CdIn2S4 (space group Fd-3m) was studied in PBEsol (remark: of the electrons alone, at long wavelengths), where its refractive index (RI) equals 2.71 and its n_max − n_min equals 0.000. When it is measured, the refractive index is 2.55.

Within r²SCAN+rVV10 with independent particles and HSE06's gap, at 589 nm, rock-salt RbBr (space group Fm-3m) (on the r2SCAN+rVV10 structure) is found to have a refractive index (RI) of 1.62 and a n_max − n_min of 0.000. Experimentally, it has a refractive index of 1.553 (single crystal, at 589 nm, 298 K).

wolframite-type MgMoO4 (space group P2/c, no. 13) was studied in PBE+U (remark: of the electrons alone, at long wavelengths), where its refractive index (RI) equals 2.17 and its n_max − n_min equals 0.278. In the lab, MgMoO4 (C2/m) shows a refractive index of 1.82 (powder, at 589 nm, least principal value, grain immersion in white light).

orthorhombic YFeO3 was studied in PBE+U (remark: of the electrons alone, at long wavelengths), where its refractive index (RI) equals 2.51 and its n_max − n_min equals 0.0795. When it is measured, the size of the birefringence is 0.034 (single crystal, n_a - n_b, light along c, wavelengths 1100-1800 nm; later compensator data somewhat smaller, polarization rotation spectrum).

Within PBE+D3, BaHo2ZnO5 (space group Pnma, no. 62) (remark: of the electrons alone, at long wavelengths) is found to have a refractive index (RI) of 2.13 and a n_max − n_min of 0.0246.

rock salt AgCl was studied in PBEsol (remark: of the electrons alone, at long wavelengths), where its refractive index (RI) equals 2.35 and its n_max − n_min equals 0.000. When it is measured, the refractive index is 2.0622 (at 589.3 nm).

Within r²SCAN with independent particles and r²SCAN's gap, zinc-blende ZnSe (space group F-43m) (on the r2SCAN structure) (remark: at long wavelengths) is found to have a refractive index (RI) of 2.56 and a n_max − n_min of 0.000. In experiments on it, the refractive index is 2.4 (infrared).

Within PBE+D3, cubic perovskite RbMnF3 (remark: of the electrons alone, at long wavelengths) is found to have a refractive index (RI) of 1.63 and a n_max − n_min of 0.000. Experimentally, it has a refractive index of 1.483.

zinc blende CuCl was studied in r²SCAN+D3 (remark: of the electrons alone, at long wavelengths), where its refractive index (RI) equals 2.13 and its n_max − n_min equals 0.000. In the lab, CuCl (F-43m) shows a refractive index of 2 (zincblende, single crystal, n0).

Sr(NO3)2 (space group Pa-3, no. 205) was studied in HSEsol (remark: of the electrons alone, at long wavelengths), where its refractive index (RI) equals 1.56 and its n_max − n_min equals 0.000. In the lab, it shows a refractive index of 1.5878 (cubic, at 589 nm).

Within HSE06+D3, rock salt MgS (remark: of the electrons alone, at long wavelengths) is found to have a refractive index (RI) of 2.23 and a n_max − n_min of 0.000. When it is measured, the refractive index is 2.271 (at 589 nm, 298 K).

Within HSEsol, BaLa2ZnO5 (space group I4/mcm, no. 140) (remark: of the electrons alone, at long wavelengths) is found to have a refractive index (RI) of 2.05 and a n_max − n_min of 0.0231.

Within r²SCAN with independent particles and HSE06's gap, at long wavelengths, PbF2 (space group Fm-3m) (on the r2SCAN structure) is found to have a refractive index (RI) of 1.80 and a n_max − n_min of 0.000. Measurements on PbF2 (Fm-3m) find a refractive index of 1.7545 (β, at 706.52 nm, 291.65 K).

Within r²SCAN0, chalcopyrite CuGaS2 (remark: of the electrons alone, at long wavelengths) is found to have a refractive index (RI) of 2.44 and a n_max − n_min of 0.00346. In the lab, it shows a refractive index of 2.67 (chalcopyrite) and a size of the birefringence of 0.0057 (ne < no).

ZrTe3O8 (space group Ia-3, no. 206) (at the r2SCAN+rVV10 geometry) was studied in r2SCAN (remark: of the electrons alone, at long wavelengths), where its refractive index (RI) equals 2.12 and its n_max − n_min equals 0.000.

Within PBE, 1:2 ordered perovskite Ba3MgTa2O9 (remark: of the electrons alone, at long wavelengths) is found to have a refractive index (RI) of 2.14 and a n_max − n_min of 0.0280.

Ca2MgSi2O7 (space group P-421m) was studied in PBE+D3 (remark: of the electrons alone, at long wavelengths), where its refractive index (RI) equals 1.71 and its n_max − n_min equals 0.0111. Measurements on it find a refractive index of 1.63 (akermanite, at 589 nm, single value for birefringent crystal) and a size of the birefringence of 0.007 (akermanite, at 589 nm).

livingstonite HgSb4S8 (at the r2SCAN+D4 geometry) was studied in r2SCAN (remark: of the electrons alone, at long wavelengths), where its refractive index (RI) equals 3.15 and its n_max − n_min equals 0.626.

spinel Na2WO4 was studied in PBE (remark: of the electrons alone, at long wavelengths), where its refractive index (RI) equals 1.67 and its n_max − n_min equals 0.000. Experiment gives it a refractive index of 1.679 (powder, at 589 nm, grain immersion).

Within r²SCAN with independent particles and HSE06's gap, at long wavelengths, rock salt KF (r2SCAN-optimized structure) is found to have a refractive index (RI) of 1.39 and a n_max − n_min of 0.000. Measurements on it find a refractive index of 1.361 (NaCl type, at 589 nm, 291 K).

Within revPBE, paraelectric SbSI (space group Pnma) (remark: it relaxed far from the starting structure; of the electrons alone, at long wavelengths) is found to have a refractive index (RI) of 2.10 and a n_max − n_min of 1.23. When SbSI (phase not stated) is measured, the refractive index is 3.2 (single crystal, middle principal value, typical value).

Ba(N3)2 (space group P2_1/m, no. 11) was studied in r²SCAN+D3 (remark: of the electrons alone, at long wavelengths), where its refractive index (RI) equals 1.72 and its n_max − n_min equals 0.313.

cristobalite-type BPO4 (space group I-4) (on the r2SCAN structure) was studied in r²SCAN with independent particles and G0W0's gap, at 589 nm, where its refractive index (RI) equals 1.54 and its n_max − n_min equals 0.0115. In experiments on it, the refractive index is 1.597 (high-cristobalite type, at 589 nm, mean index) and the size of the birefringence is 0.0056 (at 589 nm).

KI (space group Fm-3m, no. 225) was studied in PBE+D3 (remark: of the electrons alone, at long wavelengths), where its refractive index (RI) equals 1.71 and its n_max − n_min equals 0.000. Measurements on it find a refractive index of 1.62 (at 10600 nm).